* BiCuSr [P6$_3$/mmc, #194]: r²SCAN+rVV10 bulk modulus 49 GPa
* NiSrF$_6$ [R$\bar{3}$, #148]: r²SCAN+U bulk modulus 29 GPa
* Hf4MnCu [P4/mmm]: r²SCAN bulk modulus 108 GPa
* As2Te3O11 [P-1]: r²SCAN+rVV10 bulk modulus 38 GPa
* Al$_2$Pd$_8$Se [P4/mmm, #123]: r²SCAN bulk modulus 164 GPa
* C$_{12}$H$_{12}$Br$_4$O$_2$ [C2/c, #15]: r²SCAN+rVV10 bulk modulus 12 GPa
* Rh$_2$Co$_3$Ca$_2$B$_4$ [Fmmm, #69]: r²SCAN bulk modulus 168 GPa
* C$_{12}$H$_{10}$B$_2$N$_2$O$_2$ [P2$_1$/c, #14]: r²SCAN+rVV10 bulk modulus 15 GPa
* AlGaCo [Pnma, #62]: r²SCAN bulk modulus 115 GPa
* TaZr$_2$La$_3$N$_6$ [C2/m, #12]: r²SCAN bulk modulus 198 GPa
* Sm$_2$BaTe$_4$ [Pnma, #62]: r²SCAN+rVV10 bulk modulus 41 GPa
* zircon-type LuVO4 [I41/amd]: r²SCAN bulk modulus 151 GPa; vs expt.: bulk modulus 147 GPa (powder, high-pressure X-ray diffraction in methanol-ethanol)
* Au$_7$Cr [Fm$\bar{3}$m, #225]: r²SCAN bulk modulus 146 GPa
* GaNi$_2$Ta$_2$ [Cmmm, #65]: r²SCAN bulk modulus 205 GPa
* NiCaAsN [P4/nmm, #129]: r²SCAN bulk modulus 113 GPa
* TiCoSi [Pnma]: r²SCAN bulk modulus 186 GPa
* GaMoNi$_2$ [P4/mmm, #123]: r²SCAN bulk modulus 217 GPa
* Y$_6$SiSe$_2$S$_3$ [C2/m, #12]: r²SCAN bulk modulus 85 GPa
* VMnFe6 [Pm-3]: r²SCAN bulk modulus 145 GPa
* TbRbS$_2$ [R$\bar{3}$m, #166]: r²SCAN+rVV10 bulk modulus 49 GPa
* MgHfPt2Bi2 [I-42d]: r²SCAN bulk modulus 108 GPa
* CuBaPS$_4$ [I$\bar{4}$, #82]: r²SCAN+rVV10 bulk modulus 37 GPa
* ordered LaGa$_{1.5}$Al$_{1.5}$ [P$\bar{6}$m2, #187]: r²SCAN bulk modulus 68 GPa
* Co$_2$CaSi$_3$ [Cmcm, #63]: r²SCAN bulk modulus 144 GPa
* UCo2P2 [P4/nmm]: r²SCAN bulk modulus 179 GPa
* C$_{14}$H$_{14}$CdN$_6$O$_3$S$_2$ [C2/c, #15]: r²SCAN+rVV10 bulk modulus 19 GPa
* Zr2GeTe [R3m]: r²SCAN bulk modulus 102 GPa
* La2PdSn4 [Amm2]: r²SCAN bulk modulus 65 GPa
* Au4GaSn5 [Immm]: r²SCAN bulk modulus 67 GPa
* CoFeHf$_6$ [Amm2, #38]: r²SCAN bulk modulus 117 GPa
* monoclinic SrTiP2O8 [C2/c, No. 15]: r²SCAN bulk modulus 75 GPa
* YRh8P2 [C2/m]: r²SCAN bulk modulus 219 GPa